DFT results

- PtSnO4 (C2/m), temperature: 300: Boltzmann equation in r²SCAN average lattice thermal conductivity at 300 K from the Boltzmann transport equation with r2SCAN 34.08 W m-1 K-1, smallest principal value of the lattice thermal conductivity tensor at 300 K calculated with the r²SCAN functional 12.01 W m-1 K-1, lattice thermal conductivity anisotropy κ_max/κ_min at 300 K (r2SCAN) 5.7, mean relative phonon linewidth at 300 K (r2SCAN) 0.5 %, proportion of κL due to wave-like phonon tunnelling at 300 K (Boltzmann equation, r2SCAN) 0.00 %
- Cu2GeO3 (P-1), temperature: 300: Boltzmann equation in r²SCAN average lattice thermal conductivity at 300 K from the Boltzmann transport equation with r2SCAN 11.25 W m-1 K-1, lowest principal lattice thermal conductivity at 300 K from the phonon Boltzmann equation with r2SCAN force constants 5.41 W m-1 K-1, max-to-min anisotropy ratio of the phonon thermal conductivity at 300 K from r²SCAN BTE calculations 3.03, mean relative phonon linewidth at 300 K (BTE, r2SCAN) 1.74 %, proportion of κL due to wave-like phonon tunnelling at 300 K (Boltzmann equation, r2SCAN) 2.22 %
- OsW2Te4 (P-1), temperature: 300: Boltzmann equation in r²SCAN+rVV10 average lattice thermal conductivity at 300 K from the Boltzmann transport equation with r2SCAN 6.34 W m-1 K-1, lowest principal lattice thermal conductivity at 300 K from the phonon Boltzmann equation with r2SCAN force constants 5.79 W m-1 K-1, max-to-min anisotropy ratio of the phonon thermal conductivity at 300 K from r²SCAN BTE calculations 1.17, mean relative phonon linewidth at 300 K (BTE, r2SCAN) 0.53 %, proportion of κL due to wave-like phonon tunnelling at 300 K (Boltzmann equation, r2SCAN) 0.85 %
- CuAu-ordered GaAlN2 (P-4m2), temperature: 300, grain: 20: Boltzmann equation in r²SCAN average lattice thermal conductivity at 300 K from the Boltzmann transport equation with r2SCAN 145.18 W m-1 K-1, lowest principal lattice thermal conductivity at 300 K from the phonon Boltzmann equation with r2SCAN force constants 118.57 W m-1 K-1, max-to-min anisotropy ratio of the phonon thermal conductivity at 300 K from r²SCAN BTE calculations 1.34, mean relative phonon linewidth at 300 K (BTE, r2SCAN) 0.30 %, proportion of κL due to wave-like phonon tunnelling at 300 K (Boltzmann equation, r2SCAN) 0.00 %, mean phonon thermal conductivity κph at 300 K and 20 nm grain size calculated with the r2SCAN functional 18.1 W m-1 K-1
- ordered CdSb0.5As0.5 (Pca21), temperature: 300: Boltzmann equation in r²SCAN+rVV10 average lattice thermal conductivity at 300 K from the Boltzmann transport equation with r2SCAN 1.13 W m-1 K-1, lowest principal lattice thermal conductivity at 300 K from the phonon Boltzmann equation with r2SCAN force constants 1.02 W m-1 K-1, max-to-min anisotropy ratio of the phonon thermal conductivity at 300 K from r²SCAN BTE calculations 1.31, mean relative phonon linewidth at 300 K (BTE, r2SCAN) 4.00 %, proportion of κL due to wave-like phonon tunnelling at 300 K (Boltzmann equation, r2SCAN) 11.00 %
- CsInSb4 (Pnma), temperature: 300: Boltzmann equation in r²SCAN+rVV10 average lattice thermal conductivity at 300 K from the Boltzmann transport equation with r2SCAN 1.39 W m-1 K-1, lowest principal lattice thermal conductivity at 300 K from the phonon Boltzmann equation with r2SCAN force constants 0.59 W m-1 K-1, max-to-min anisotropy ratio of the phonon thermal conductivity at 300 K from r²SCAN BTE calculations 4.82, mean relative phonon linewidth at 300 K (BTE, r2SCAN) 1.10 %, proportion of κL due to wave-like phonon tunnelling at 300 K (Boltzmann equation, r2SCAN) 6.00 %
- Li2Si2O5 (Imm2), temperature: 300: Boltzmann equation in r²SCAN average lattice thermal conductivity at 300 K from the Boltzmann transport equation with r2SCAN 34.86 W m-1 K-1, smallest principal value of the lattice thermal conductivity tensor at 300 K calculated with the r²SCAN functional 10.29 W m-1 K-1, lattice thermal conductivity anisotropy κ_max/κ_min at 300 K (r2SCAN) 7.8, mean relative phonon linewidth at 300 K (r2SCAN) 0.9 %, proportion of κL due to wave-like phonon tunnelling at 300 K (Boltzmann equation, r2SCAN) 0.84 %
- NaScS2 (R-3m), temperature: 300, grain: 20: Boltzmann equation in r²SCAN+rVV10 average lattice thermal conductivity at 300 K from the Boltzmann transport equation with r2SCAN 7.37 W m-1 K-1, lowest principal lattice thermal conductivity at 300 K from the phonon Boltzmann equation with r2SCAN force constants 3.81 W m-1 K-1, max-to-min anisotropy ratio of the phonon thermal conductivity at 300 K from r²SCAN BTE calculations 2.40, mean relative phonon linewidth at 300 K (BTE, r2SCAN) 1.19 %, proportion of κL due to wave-like phonon tunnelling at 300 K (Boltzmann equation, r2SCAN) 1.86 %, average lattice thermal conductivity at 300 K for a grain size of 20 nm (r2SCAN+rVV10) 4.1 W m-1 K-1
- Zr3NiAl2N (Fd-3m), temperature: 300: Boltzmann equation in r²SCAN (remark: without scattering by electrons; metallic, and in good metals electrons carry most of the heat; the lattice part leaves out scattering by electrons, so may be too high) average lattice thermal conductivity at 300 K from the Boltzmann transport equation with r2SCAN 11.42 W m-1 K-1, lowest principal lattice thermal conductivity at 300 K from the phonon Boltzmann equation with r2SCAN force constants 11.42 W m-1 K-1, max-to-min anisotropy ratio of the phonon thermal conductivity at 300 K from r²SCAN BTE calculations 1.00
- Pb2SnTa4O13 (Cm), temperature: 300: Boltzmann equation in r²SCAN average lattice thermal conductivity at 300 K from the Boltzmann transport equation with r2SCAN 1.22 W m-1 K-1, lowest principal lattice thermal conductivity at 300 K from the phonon Boltzmann equation with r2SCAN force constants 1.08 W m-1 K-1, max-to-min anisotropy ratio of the phonon thermal conductivity at 300 K from r²SCAN BTE calculations 1.27, mean relative phonon linewidth at 300 K (BTE, r2SCAN) 7.36 %, proportion of κL due to wave-like phonon tunnelling at 300 K (Boltzmann equation, r2SCAN) 47.74 %
- BeWO4 (I41/amd), temperature: 300, grain: 20: Boltzmann equation in r²SCAN average lattice thermal conductivity at 300 K from the Boltzmann transport equation with r2SCAN 22.67 W m-1 K-1, lowest principal lattice thermal conductivity at 300 K from the phonon Boltzmann equation with r2SCAN force constants 20.08 W m-1 K-1, max-to-min anisotropy ratio of the phonon thermal conductivity at 300 K from r²SCAN BTE calculations 1.19, mean relative phonon linewidth at 300 K (BTE, r2SCAN) 1.24 %, proportion of κL due to wave-like phonon tunnelling at 300 K (Boltzmann equation, r2SCAN) 2.40 %, mean phonon thermal conductivity κph at 300 K and 20 nm grain size calculated with the r2SCAN functional 6.7 W m-1 K-1
- NaAlBiSb3 (Pnma), temperature: 300: Boltzmann equation in r²SCAN+rVV10 average lattice thermal conductivity at 300 K from the Boltzmann transport equation with r2SCAN 0.82 W m-1 K-1, lowest principal lattice thermal conductivity at 300 K from the phonon Boltzmann equation with r2SCAN force constants 0.46 W m-1 K-1, max-to-min anisotropy ratio of the phonon thermal conductivity at 300 K from r²SCAN BTE calculations 3.26, mean relative phonon linewidth at 300 K (BTE, r2SCAN) 3.64 %, proportion of κL due to wave-like phonon tunnelling at 300 K (Boltzmann equation, r2SCAN) 11.79 %
- Li3BaYCd2Sb4 (P3m1), temperature: 300: Boltzmann equation in r²SCAN average lattice thermal conductivity at 300 K from the Boltzmann transport equation with r2SCAN 1.51 W m-1 K-1, lowest principal lattice thermal conductivity at 300 K from the phonon Boltzmann equation with r2SCAN force constants 1.04 W m-1 K-1, max-to-min anisotropy ratio of the phonon thermal conductivity at 300 K from r²SCAN BTE calculations 1.68, mean relative phonon linewidth at 300 K (BTE, r2SCAN) 3.71 %, proportion of κL due to wave-like phonon tunnelling at 300 K (Boltzmann equation, r2SCAN) 8.83 %
- ZrAuAl (F-43m), temperature: 300: Boltzmann equation in r²SCAN average lattice thermal conductivity at 300 K from the Boltzmann transport equation with r2SCAN 19.68 W m-1 K-1, lowest principal lattice thermal conductivity at 300 K from the phonon Boltzmann equation with r2SCAN force constants 19.68 W m-1 K-1, max-to-min anisotropy ratio of the phonon thermal conductivity at 300 K from r²SCAN BTE calculations 1.00, mean relative phonon linewidth at 300 K (BTE, r2SCAN) 0.63 %, proportion of κL due to wave-like phonon tunnelling at 300 K (Boltzmann equation, r2SCAN) 0.46 %
- LiAgCdSnSe2S2 (C2), temperature: 300: Boltzmann equation in r²SCAN average lattice thermal conductivity at 300 K from the Boltzmann transport equation with r2SCAN 1.69 W m-1 K-1, lowest principal lattice thermal conductivity at 300 K from the phonon Boltzmann equation with r2SCAN force constants 1.54 W m-1 K-1, max-to-min anisotropy ratio of the phonon thermal conductivity at 300 K from r²SCAN BTE calculations 1.23, mean relative phonon linewidth at 300 K (r2SCAN) 3.2 %, proportion of κL due to wave-like phonon tunnelling at 300 K (Boltzmann equation, r2SCAN) 5.24 %
- BeTa2SiO8 (I-4m2), temperature: 300: Boltzmann equation in r²SCAN average lattice thermal conductivity at 300 K from the Boltzmann transport equation with r2SCAN 14.20 W m-1 K-1, lowest principal lattice thermal conductivity at 300 K from the phonon Boltzmann equation with r2SCAN force constants 12.55 W m-1 K-1, max-to-min anisotropy ratio of the phonon thermal conductivity at 300 K from r²SCAN BTE calculations 1.20, mean relative phonon linewidth at 300 K (BTE, r2SCAN) 1.37 %, proportion of κL due to wave-like phonon tunnelling at 300 K (Boltzmann equation, r2SCAN) 2.92 %
- CsRb2TlRe4Te10 (R3), temperature: 300: Boltzmann equation in r²SCAN+rVV10 average lattice thermal conductivity at 300 K from the Boltzmann transport equation with r2SCAN 0.16 W m-1 K-1, lowest principal lattice thermal conductivity at 300 K from the phonon Boltzmann equation with r2SCAN force constants 0.16 W m-1 K-1, max-to-min anisotropy ratio of the phonon thermal conductivity at 300 K from r²SCAN BTE calculations 1.02, mean relative phonon linewidth at 300 K (dispersion-corrected r2SCAN) 6.4 %, proportion of κ_lat due to interband phonon tunnelling at 300 K (r2SCAN with vdW interactions) 76 %
- sulvanite-type Cu3VTe4, temperature: 300: Boltzmann equation in r²SCAN average lattice thermal conductivity at 300 K from the Boltzmann transport equation with r2SCAN 6.43 W m-1 K-1, lowest principal lattice thermal conductivity at 300 K from the phonon Boltzmann equation with r2SCAN force constants 6.43 W m-1 K-1, max-to-min anisotropy ratio of the phonon thermal conductivity at 300 K from r²SCAN BTE calculations 1.00, mean relative phonon linewidth at 300 K (BTE, r2SCAN) 0.80 %, proportion of κL due to wave-like phonon tunnelling at 300 K (Boltzmann equation, r2SCAN) 0.79 %
- LaSiAsP2 (Pna21), temperature: 300: Boltzmann equation in r²SCAN average lattice thermal conductivity at 300 K from the Boltzmann transport equation with r2SCAN 4.17 W m-1 K-1, mean relative phonon linewidth at 300 K (r2SCAN) 0.8 %, proportion of κL due to wave-like phonon tunnelling at 300 K (Boltzmann equation, r2SCAN) 4.17 %
- CsHgGaSe3 (C2/c), temperature: 300: Boltzmann equation in r²SCAN average lattice thermal conductivity at 300 K from the Boltzmann transport equation with r2SCAN 0.51 W m-1 K-1, lowest principal lattice thermal conductivity at 300 K from the phonon Boltzmann equation with r2SCAN force constants 0.26 W m-1 K-1, max-to-min anisotropy ratio of the phonon thermal conductivity at 300 K from r²SCAN BTE calculations 2.44, mean relative phonon linewidth at 300 K (r2SCAN) 5.0 %, relative coherence contribution to the lattice thermal conductivity at 300 K (r2SCAN) 35 %
- LiCu6In3Hf2O12 (P-31m), temperature: 300, grain: 50: Boltzmann equation in r²SCAN average lattice thermal conductivity at 300 K from the Boltzmann transport equation with r2SCAN 2.23 W m-1 K-1, lowest principal lattice thermal conductivity at 300 K from the phonon Boltzmann equation with r2SCAN force constants 2.22 W m-1 K-1, max-to-min anisotropy ratio of the phonon thermal conductivity at 300 K from r²SCAN BTE calculations 1.01, mean relative phonon linewidth at 300 K (BTE, r2SCAN) 7.36 %, direction-averaged κL (r2SCAN, phonon BTE, 300 K, grain size 50 nm) 1.68 W m-1 K-1
- CaTiTaVCo2RuSb4 (R3m), temperature: 300: Boltzmann equation in r²SCAN average lattice thermal conductivity at 300 K from the Boltzmann transport equation with r2SCAN 6.91 W m-1 K-1, smallest principal value of the lattice thermal conductivity tensor at 300 K calculated with the r²SCAN functional 3.28 W m-1 K-1, lattice thermal conductivity anisotropy κ_max/κ_min at 300 K (r2SCAN) 2.7, mean relative phonon linewidth at 300 K (r2SCAN) 0.6 %, proportion of κL due to wave-like phonon tunnelling at 300 K (Boltzmann equation, r2SCAN) 2.26 %
- AlNbO4 (I41md), temperature: 300: Boltzmann equation in r²SCAN average lattice thermal conductivity at 300 K from the Boltzmann transport equation with r2SCAN 6.50 W m-1 K-1, smallest principal value of the lattice thermal conductivity tensor at 300 K calculated with the r²SCAN functional 5.50 W m-1 K-1, max-to-min anisotropy ratio of the phonon thermal conductivity at 300 K from r²SCAN BTE calculations 1.28, mean relative phonon linewidth at 300 K (BTE, r2SCAN) 3.29 %, proportion of κL due to wave-like phonon tunnelling at 300 K (Boltzmann equation, r2SCAN) 10.31 % [experiment: AlNbO4 (C2/m): thermal conductivity 2 W/(m K) (polycrystal, 90.6% dense, 298 K, laser flash with DSC heat capacity)]
- Au3TaTe4 (P-43m), temperature: 300: Boltzmann equation in r²SCAN+rVV10 average lattice thermal conductivity at 300 K from the Boltzmann transport equation with r2SCAN 1.82 W m-1 K-1, lowest principal lattice thermal conductivity at 300 K from the phonon Boltzmann equation with r2SCAN force constants 1.82 W m-1 K-1, max-to-min anisotropy ratio of the phonon thermal conductivity at 300 K from r²SCAN BTE calculations 1.00, mean relative phonon linewidth at 300 K (BTE, r2SCAN) 3.01 %, proportion of κL due to wave-like phonon tunnelling at 300 K (Boltzmann equation, r2SCAN) 2.67 %